Q: What does SOGGA give for As_Ni in Ti2Ni (space group Fd-3m) (substitution level 1/8) (remark: doubtful: it includes the strain energy of another functional's geometry)?
A: The energy of substitution is -1.3 eV.

Task: estimate the r2SCAN result for Ni substituting for Fe in YFe2SiP (space group I4mm) (1 in 10).
Answer: average DOS within approximately ±0.4 eV of the Fermi level 0.509 states/eV per atom

Q: What does r2SCAN give for the (110) surface of Rh4PtAl5 (space group P4/mmm) (8.3 Å film)?
A: The mean distance to the closest neighbouring atom is 2.541 angstrom, the film thickness measured between the outermost atomic centers is 6.554 angstrom and the shortest interatomic contact is 2.457 angstrom.

Q: What does PBEsol give for Ti3Nb (space group Amm2)?
A: The formation energy is 0.0 eV per atom.

Task: estimate the r²SCAN+D3(BJ) result for v_In⁰ (site 2 of 2) in In4GaAlN6 (space group R3) (simulation box of 24 atoms).
Answer: net μ_spin per cell 3 Bohr magnetons and maximum site-projected spin moment 0.642 Bohr magnetons

Q: What does r2SCAN give for Pb substituting for In (9-fold site) in AgIn5 (space group I4/mcm) (1 in 20)?
A: The a-axis length is 7.209 angstrom, the cell parameter along the c axis is 11.64 angstrom, the average bond length at the dopant site (9 nearest neighbors) is 3.257 angstrom and the relative change in mean atomic volume is 0.678 %.

Task: estimate the r2SCAN result for Hf6VSb2 (space group P-62m).
Answer: formation energy -0.4 eV per atom

Q: What does optB86b-vdW give for Sc_Yb in inverse perovskite Yb3PbO (doped with 8.33% scandium)?
A: The average DOS within approximately ±0.4 eV of the Fermi level is 0.304 states/eV per atom.

Q: What does r2SCAN give for v_Fe⁰ (next to 4 Al and 4 Fe) in MnFe2Al (space group F-43m) (simulation box of 32 atoms)?
A: The mean outward relaxation of the nearest neighbours around the defect is -0.108 angstrom and the largest displacement of a host atom is 0.112 angstrom.

Q: What does PBEsol give for Y2ZrPd9 (space group P4/mmm)?
A: The average DOS within approximately ±0.4 eV of the Fermi level is 0.445 states/eV per atom.

Task: estimate the r2SCAN result for the Y4CSn2(100) surface (space group I4/mmm) (4.7 Å thin film).
Answer: EA 2.8 eV

Task: estimate the r2SCAN result for Ca3AgGa3Sn2 (space group P-62m).
Answer: a-axis length 7.308 angstrom, cell parameter along the c axis 4.567 angstrom, density 5.303 g cm⁻³, mean distance to the closest neighbouring atom 2.909 angstrom and shortest interatomic contact 2.833 angstrom

Q: What does LDA give for TiSnS4 (space group P21/c)?
A: The V/N is 18 A^3/atom.

Task: estimate the HSE06 result for Sc3RhGaAl2SnGe (space group Pm).
Answer: V/N 18 A^3/atom

Task: estimate the PBEsol result for Sn_Ti⁰ (next to 2 Sn and 10 Ti) in Ti8Sn (space group I4/mmm) (simulation box of 27 atoms).
Answer: average DOS within approximately ±0.4 eV of the Fermi level 1.240 states/eV per atom

Q: What does PBEsol give for Ti3Ni (space group P63/mmc)?
A: The V/N is 15 A^3/atom.

Task: estimate the PBEsol result for v_K⁰ (12-fold site) in K3NiO2 (space group P42/mnm) (simulation box of 24 atoms).
Answer: average DOS within approximately ±0.4 eV of the Fermi level 0.485 states/eV per atom, spin polarization near the Fermi level -99.62 %, net μ_spin per cell 5 Bohr magnetons and maximum site-projected spin moment 0.936 Bohr magnetons

Task: estimate the HSE06 result for the Cs2MgSnTe4(100) surface (space group I-42m) (9.0 Å thin film).
Answer: surface energy σ 0.1 J/m^2

Q: What does r2SCAN give for Sn substituting for Ga in Mg4Au3Ga (space group P4/mmm) (1 in 4) (remark: doubtful)?
A: The energy of substitution is 0.3 eV.

Q: What does EAM (force field) give for the MgZr3(001) surface (space group Pmmn) (11.0 Å thin film)?
A: The surface energy σ is 1.2 J/m^2.

Experiment gives CuC4NH3I (P-1) an optical gap of 2.28 eV (powder, diffuse reflectance).
Task: estimate the mBEEF result for CuC4NH3I (space group P-1).
Answer: calculated energy gap 1.0 eV

Task: estimate the r2SCAN result for the CoPt5Cu4(110) surface (space group P4/mmm) (7.7 Å thin film).
Answer: average DOS within approximately ±0.2 eV of the Fermi level 0.707 states/eV per atom, spin polarization near the Fermi level -16.40 % and maximum site-projected spin moment 2.282 Bohr magnetons

Task: estimate the LDA result for yttrium(III) telluride (Y2Te3) (space group Fddd) (remark: doubtful: it includes the strain energy of another functional's geometry).
Answer: formation energy -1.5 eV per atom

Task: estimate the PBEsol result for a neutral Pt vacancy in Pt2Pd3 (space group I4/mmm) (25-atom cell, Pd-rich).
Answer: formation energy E_f 1.3 eV

Q: What does MACE-MPA-0+D3(BJ) (machine-learned potential) give for v_Cu⁰ in KMgCuS2 (space group P2/c) (40-site supercell, all Δμ = 0 relative to the elemental phases)?
A: The formation energy E_f is 0.2 eV.

Q: What does r2SCAN give for Ga_Zn in YPdZn (space group P31m) (substitution level 1/9)?
A: The a-axis length is 7.275 angstrom, the cell parameter along the c axis is 3.832 angstrom, the average bond length at the dopant site (4 nearest neighbors) is 2.694 angstrom and the relative change in mean atomic volume is 0.018 %.

Q: What does PBEsol give for the InAlSe2(010) surface (space group P-1) (10.1 Å thin film)?
A: The EA is 4.0 eV.

Q: What does PBEsol+SOC give for Pd_Sc in thortveitite (scandium disilicate) (substitution level 1/8)?
A: The net μ_spin per cell is 0.998 Bohr magnetons, the maximum site-projected spin moment is 0.597 Bohr magnetons and the maximum absolute m_orb over all atomic sites is 0.149 Bohr magnetons.

Q: What does r2SCAN give for the CrRh2(001) surface (space group I41/amd) (22.6 Å thin film) (remark: doubtful)?
A: The total magnetic moment per atom is 0.6 Bohr magnetons per atom.

Task: estimate the r2SCAN result for Te_W⁰ (12-fold site) in a sheet of WSTe (36-site supercell, all Δμ = 0 relative to the elemental phases).
Answer: formation energy E_f 5.3 eV

Q: What does HSE06 give for the (110) surface of Mn2Ga3 (space group P4/m) (8.5 Å film) (remark: doubtful: it includes the strain energy of another functional's geometry)?
A: The surface energy σ is 0.9 J/m^2.

Task: estimate the WC result for Hf5ZrVSb2 (space group Amm2) (remark: doubtful: it includes the strain energy of another functional's geometry).
Answer: formation energy -0.3 eV per atom